{"formula": "bismuth telluride (Bi2Te3)", "case": "two-dimensional structure", "xc": "HSE06", "ionization potential [eV]": 5.73}
{"formula": "tetragonal Cs2I6InLi", "sg": "P4/mmm, No. 123", "xc": "PBEsol", "cell parameter a [angstrom]": 5.893, "unit cell dimension c [angstrom]": 11.80, "ρ [g/cm³]": 4.655, "mean distance to the closest neighbouring atom [angstrom]": 3.097}
{"formula": "cubic ordered Ta3Ge0.5Si0.5", "sg": "Pm-3, No. 200", "xc": "SevenNet-0 (machine-learned potential)", "average volume per atom [Å³/atom]": 17.1}
{"formula": "3C-SiC", "sg": "F-43m", "xc": "PBE", "remark": "doubtful: it includes the strain energy of another functional's geometry", "formation energy from the elements [eV/atom]": -0.27, "measured": "formation enthalpy -65.3 kJ/mol, or -0.338 eV/atom (cubic, beta, 298.15 K)"}
{"formula": "trigonal ReS2Se6W3", "sg": "P3m1, No. 156", "xc": "rSCAN", "average DOS within approximately ±0.4 eV of the Fermi level [states/eV per atom]": 0.233}
{"formula": "Si", "sg": "Pm-3m", "xc": "PBEsol", "average volume per atom [Å³/atom]": 15.8, "measured": "Si (Fd-3m): volume 20.02 Å³/atom (diffraction)"}
{"formula": "hexagonal ruthenium(III) bromide (RuBr3)", "sg": "P63/mcm, No. 193", "case": "+1.2% biaxial strain in the (0001) plane", "xc": "optB88-vdW", "average DOS within approximately ±0.2 eV of the Fermi level [states/eV per atom]": 0.742}
{"formula": "AuHg3", "sg": "Pm-3m", "xc": "PBE", "remark": "doubtful", "Fermi-surface average of v_F [10⁵ m/s]": 9.699}